Calculated properties

formula; space group; case; method; remark; result; observed
LaLuIn2O6; R32, #155; -; r²SCAN; -; lowest Γ-point phonon frequency excluding acoustic modes (imaginary reported as negative) -162.4 1/cm; -
h-MgO; P63/mmc, #194; -2.4% biaxial strain in the (11-20) plane; HSE06@PBE; -; computed energy band gap 5.03 eV; unstrained MgO (Fm-3m): band gap 7.83 eV
RbLaIrO4; I4mm, #107; -; SevenNet-l3i5 (machine-learned potential); -; volume per atom 14.7 Å3/atom; -
MgSiP2; Pna21; -; LDA; -; volume per atom 20.5 Å3/atom; MgSiP2 (I-42d): volume 20.65 Å³/atom (diffraction)
tetragonal K2SnCl6; -; -3% uniaxial strain along [001]; PBE0@PBE; -; computed energy band gap 4.71 eV; -
ordered Cd0.5Zn0.5S0.5Se0.5; P3m1, #156; -; PBE; -; "cell length a 4.092 Å; c-axis lattice parameter 6.835 Å; theoretical density 4.839 g/cm³; mean nearest-neighbour distance 2.487 Å; minimum first-shell coordination distance d_min of Se 2.477 Å; maximum distance from Se to its first-shell neighbors 2.618 Å"; -
HfW5N6; P-31m, #162; -; PBEsol; -; density of states N(E) averaged over approximately EF ± 0.4 eV 0.431 states/eV per atom; -
Sc4InN5; Immm; -; LDA; -; computed energy band gap 0.45 eV; -
Mg2AsBr; R3m; -; LDA; doubtful; "C44 8.14 GPa; ν_VRH 0.364; longitudinal wave velocity of the polycrystalline aggregate 3.733 km/s; polycrystalline transverse sound velocity 1.727 km/s; elastic-constant Debye temperature TD 190.3 K"; -
NaScSe2; I41/amd, #141; -; PBE; -; volume per atom 22.9 Å3/atom; -
ordered Ge0.375Si0.625; Amm2, #38; +1.5% biaxial strain in the (001) plane; GW (G0W0 from PBE); -; computed energy band gap 0.72 eV; -
ScSbSeTe2; -; freestanding sheet, +1.2% biaxial strain in its plane; HSE06; -; computed lowest direct bandgap 1.393 eV; -
ordered Ga1.5Al0.5O3; Cm, #8; +2% uniaxial strain along [010], other dimensions held; PET-MAD-S 1.6+D3(BJ) (machine-learned potential); -; "strain energy 4.337 meV atom⁻¹; uniaxial stress (tension positive) 6.789 GPa"; -
Sc2MnS4; Fd-3m; +1.6% uniaxial strain along [001]; SevenNet-0 (machine-learned potential); -; "strain energy 0.763 meV atom⁻¹; uniaxial stress (tension positive) 0.756 GPa"; -
LaMnMg2; P4/mmm, #123; -; PBE; -; net magnetization 0.89 μ_B/atom; -
ordered Sn0.5Si4.5C; P3, #143; +2% biaxial strain in the (0001) plane, other dimensions held; PBE; -; computed energy band gap 0.57 eV; -